First-principles data

Calculations on a neutral Sr-site vacancy (V_Sr) in Al5Ag2Sr (Immm) (supercell of 32 atoms) with mBEEF yield a density of states within about 0.4 eV of the Fermi energy of 0.289 states/eV per atom. Calculations on a P substitutional on C (P_C) in lanthanum platinum borocarbide (I4/mmm) (1/5 substitution) with r²SCAN yield a density of states within about 0.4 eV of the Fermi energy of 0.361 states/eV per atom. With vdW-DF-cx, we obtain for La8SiSb5Bi2 (Fmmm) (intermediate defect pair) (remark: doubtful: it includes the strain energy of another functional's geometry) a pairwise interaction energy ΔE_int (positive = repulsive) of 0.012 eV. With r2SCAN+SOC, we obtain for a (10-10)-oriented surface of Hf4CN3 (P-3m1) (d_slab = 13.6 Å) (remark: doubtful: it includes the strain energy of another functional's geometry) a surface formation energy of 2.4 J m⁻². With HSE, we obtain for a Ge substitutional on As (Ge_As) (next to 3 Al and 1 Ga) in Al4GaPAs4 (Cm) (1/20 substitution) a calculated largest energy gap near the Fermi level of 1.742 eV and a calculated E_gap (HOMO-LUMO) of 0.000 eV. Calculations on a neutral Ni-site vacancy (V_Ni) in GaNi4Sc (F-43m) (relative to the pure elements, supercell of 24 atoms) with LDA (remark: doubtful: it includes the strain energy of another functional's geometry) yield a formation energy E_f of 1.7 eV. With GGA-PBEsol, we obtain for a Zr substitutional on Ca (Zr_Ca) in Co4CaP2 (P4_2/mnm) (1/4 substitution) a density of states within about 0.4 eV of the Fermi energy of 1.000 states/eV per atom. With BLYP, we obtain for Ni3Ta2 (P4/nmm) a density of states within about 0.2 eV of the Fermi energy of 0.511 states/eV per atom. With GGA-PBEsol, we obtain for Hg8S6TeSe (Pm) a ΔE_mix vs. Pmn21 Hg4S3Se and Pmn21 Hg4S3Te of 1.381 meV per atom. Calculations on an O substitutional on N (O_N) in Rh2LaSi2N (I4/mmm) (1/5 substitution) with GGA-PBEsol yield a density of states within about 0.4 eV of the Fermi energy of 0.398 states/eV per atom. Calculations on a neutral Si-site vacancy (V_Si) (site 2 of 2) in LuSi2TaO8 (I-4m2) (relative to the pure elements, supercell of 36 atoms) with SOGGA (remark: doubtful: it includes the strain energy of another functional's geometry) yield a formation energy E_f of 11.3 eV. Calculations on VHf2CN2 (P3m1) with BEEF-vdW yield a density of states within about 0.4 eV of the Fermi energy of 0.412 states/eV per atom. Calculations on a Zr substitutional on vanadium (Zr_V) (next to 1 Rh and 13 V) in RhV7 (I4/mmm) (1/28 substitution) with HSE yield a density of states within about 0.4 eV of the Fermi energy of 0.766 states/eV per atom. Calculations on Cd substituting for Mg (site 2 of 2) in Mg3Sc9O2 (P-3m1) (1 in 6) with LDA yield a density of states within about 0.4 eV of the Fermi energy of 0.973 states/eV per atom. Calculations on a neutral Se-site vacancy (V_Se) (site 2 of 4) in WNb2TaSe8 (Imm2) (supercell of 24 atoms) with HSE12s (remark: doubtful: the cell's symmetry or starting geometry may have kept it from a lower structure) yield a density of states within about 0.4 eV of the Fermi energy of 0.327 states/eV per atom. Calculations on In7P6As (Imm2) with r²SCAN yield a calculated largest energy gap near the Fermi level of 0.832 eV and a calculated E_gap (HOMO-LUMO) of 0.832 eV. With HSE, we obtain for a (10-10)-oriented surface of Sc2As (P-62m) (d_slab = 6.3 Å) (remark: doubtful: it includes the strain energy of another functional's geometry) a surface formation energy of 1.1 J m⁻². With GGA-PBEsol, we obtain for BaSrZn2SiSn (P3m1) a density of states within about 0.2 eV of the Fermi energy of 0.278 states/eV per atom, a shear modulus (VRH average) of 29.93 GPa, a VRH Young's modulus of 73.78 GPa, an elastic constant C11 of 100.5 GPa, an elastic constant C12 of 28.07 GPa and an elastic constant C13 of 29.62 GPa. Calculations on BiPTe3 (C2/m) with HSE06+D3(BJ) (remark: doubtful: it includes the strain energy of another functional's geometry) yield an E_f of 0.0 eV/atom. Calculations on a (010)-oriented surface of Zn4CdS3Te2 (Imm2) (d_slab = 6.1 Å) with HSE yield a calculated Eg^dir of 1.704 eV. Calculations on UB2C (Pmma) with r²SCAN yield an a-axis lattice constant of 5.992 Å, a lattice constant b of 3.496 Å, a c-axis length of 4.090 Å, a ρ of 10.53 g cm⁻³, an average nearest-neighbor distance ⟨dNN⟩ of 1.746 Å and a shortest interatomic contact of 1.515 Å. When it is measured, a = 6.034, b = 3.518, c = 4.107 Å (powder diffraction, on the paper's own axes). With HSE, we obtain for a Ti substitutional on vanadium (Ti_V) in V2Ba2O5 (P4/mmm) (1/8 substitution) a largest local magnetic moment (spin contribution) of 1.963 Bohr magnetons. With r2SCAN+D4, we obtain for a (010)-oriented surface of La6P5S (C2/m) (d_slab = 6.3 Å) a density of states within about 0.2 eV of the Fermi energy of 0.405 states/eV per atom. Calculations on an Au substitutional on Al (Au_Al) in Cr3Si-type triniobium aluminide (1/8 substitution) with HSE yield a density of states within about 0.4 eV of the Fermi energy of 0.915 states/eV per atom. Calculations on a (100)-oriented surface of ordered PbSe0.75Te0.25 (Imm2) (d_slab = 15.5 Å) with GGA-PBEsol yield an electron affinity of 4.1 eV. With rev-vdW-DF2, we obtain for a neutral Cl-site vacancy (V_Cl) in bromine monochloride (Cmcm) (supercell of 32 atoms) a net spin magnetization integrated over the cell of 0.993 Bohr magnetons and a largest local magnetic moment (spin contribution) of 0.143 Bohr magnetons. With HSE, we obtain for a (001)-cut slab of calcium hexafluorotitanate (around 8 angstroms thick, outermost fluorine swapped out for chlorine) an electron affinity of 4.4 eV. With mBEEF, we obtain for a (010)-oriented surface of ZnCdMgTe3 (Cm) (d_slab = 8.9 Å) a valence band maximum below the vacuum level of 5.9 eV. Calculations on a neutral Sb-site vacancy (V_Sb) in Ag2SrBaSb2 (P-3m1) (supercell of 24 atoms) with r²SCAN yield a mean outward relaxation of the nearest neighbours around the defect of -0.086 Å and a max. displacement of host atoms of 0.087 Å. With rVV10, we obtain for a neutral S antisite on the Se site (S_Se) (site 1 of 3) in ordered GaSe0.375S0.625 (P1) (supercell of 32 atoms) a calculated largest energy gap near the Fermi level of 0.779 eV and a calculated E_gap (HOMO-LUMO) of 0.779 eV. With r2SCAN+D3(BJ)+SOC, we obtain for HfZnN2 (I-42d) a calculated Eg^dir of 2.981 eV. Calculations on Sr2Sc2Ag2Te3Se3 (Amm2) with r²SCAN yield a hole effective mass mh* harmonically averaged over directions of 0.364 mₑ, a median optical transition energy E_med of 4.208 eV and a ΔE_mix vs. Cmcm SrScAgTe3 and Cmcm SrScAgSe3 of 16.32 meV per atom.